DFT results

cubic MgZrF6 / GLLB-SC / calculated direct gap Eg,dir 11.49 eV
downeyite (SeO2) / GW (G0W0 from r2SCAN) / calculated direct gap Eg,dir 5.833 eV
Be2CuAlS4 in I-42m / GW (G0W0 from PBEsol) / calculated direct gap Eg,dir 3.419 eV
HfSiO4 in P-421m / DD-PBE0 / calculated direct gap Eg,dir 5.546 eV
AgF in P63/mmc, +2.4% equibiaxial strain in (0001), other strain components zero / LAK / calculated direct gap Eg,dir 0.764 eV [lab value: unstrained AgF (Fm-3m): smallest direct gap 4.63 eV (single crystal, direct transition at zone centre)]
Bi3S3O2 in I4/mmm / DSH / calculated direct gap Eg,dir 0.806 eV
BiScO3 in R3c, on the lattice of BiGaO3 / GW (G0W0 from r2SCAN) / calculated direct gap Eg,dir 4.041 eV
Ca2SbN3 in C2/c / HSEsol / calculated direct gap Eg,dir 2.544 eV
β-Ga2Se3 in Cc, under biaxial strain of +0.8% in the (001) plane / DD-r2SCANH / calculated direct gap Eg,dir 2.412 eV [lab value: unstrained Ga2Se3 (β, Cc): band gap 1.98 eV (300 K, electrical)]
ordered CuZn0.5Cd0.5VO4 in C2/m, +4.5% equibiaxial strain in (001), other strain components zero / DD-RSH-CAM / calculated direct gap Eg,dir 3.492 eV
PbAg2S2 in P-3m1 / HSE06 hybrid DFT / calculated direct gap Eg,dir 1.067 eV
ordered Ca0.5Sr2.5As2 in P-3m1 / HSE06 hybrid DFT / calculated direct gap Eg,dir 1.380 eV / mh* (harmonic average over directions) 0.346 m₀
RbSrCaO6I in R3 / r2SCAN+D4 / calculated direct gap Eg,dir 3.710 eV
ordered Sc0.5In0.25Ga0.25N in Cmmm / BLYP / calculated direct gap Eg,dir 0.482 eV
Ba2CN2Br2 in C2/m, under biaxial strain of -0.5% in the (001) plane / HSE06 hybrid DFT / calculated direct gap Eg,dir 5.201 eV
NaBC in P63/mmc, under biaxial strain of +1.5% in the (0001) plane / HSE06 hybrid DFT / calculated direct gap Eg,dir 1.993 eV
Ga2AlN2P in Imm2 / HSE06 hybrid DFT / calculated direct gap Eg,dir 1.199 eV
montroydite (HgO), under biaxial strain of +1% in the (001) plane / HSE06+D3 / calculated direct gap Eg,dir 3.015 eV / energy relative to the unstrained structure 0.655 meV per atom / average of the two in-plane principal stresses (tension taken as positive) 0.752 GPa
high-temperature tetragonal NbPO5, under biaxial strain of +0.8% in the (100) plane / r2SCAN meta-GGA / calculated direct gap Eg,dir 3.969 eV
1T-HfSe2 in P-3m1 / HSEsol / calculated direct gap Eg,dir 2.160 eV [lab value: smallest direct gap 2.02 eV (1T, reflectivity)]
MgO in P3m1, [1-100]–[11-20] shear strain: +3.6% / HSE06 hybrid DFT / calculated direct gap Eg,dir 5.215 eV [lab value: unstrained MgO (Fm-3m): band gap 7.77 eV (reflectance)]
Hf2PtS6 in P-3m1, +2% [11-20] uniaxial strain / GLLB-SC / calculated direct gap Eg,dir 2.141 eV
K2AlH5 in P4/mmm / HSE06 hybrid DFT / calculated direct gap Eg,dir 3.707 eV
Ga5PAs4 in I-4 / HSE06 hybrid DFT / calculated direct gap Eg,dir 1.557 eV [lab value: Ga5PAs4 (alloy, F-43m): band gap 1.62 eV (300 K)]
Mg2Zn3S4Se in R3m / AK13 / calculated direct gap Eg,dir 3.402 eV
wurtzite GaAs, under biaxial strain of -0.5% in the (11-20) plane / DFT-LDA / calculated direct gap Eg,dir 0.502 eV [lab value: unstrained GaAs (zincblende, F-43m): band gap 1.43 eV]
ordered Al0.25In0.25Ga0.5P0.75As0.25 in Cm / r2SCAN meta-GGA / calculated direct gap Eg,dir 1.685 eV
NaInSe2 in C2 / HSE06 hybrid DFT / calculated direct gap Eg,dir 1.892 eV
LiAuCl2 in I-42d, constrained to the LiAgCl2 lattice / HSE06 hybrid DFT / calculated direct gap Eg,dir 2.529 eV
In6AlP7 in R3m / mBEEF / calculated direct gap Eg,dir 1.384 eV
tetradymite Bi2Te2S / DFT-LDA / calculated direct gap Eg,dir 0.246 eV [lab value: band gap 0.22 eV (polycrystal, from the Seebeck coefficient against temperature)]
ordered Cd0.5Hg0.5S in R3m / DD-r2SCANH / calculated direct gap Eg,dir 1.138 eV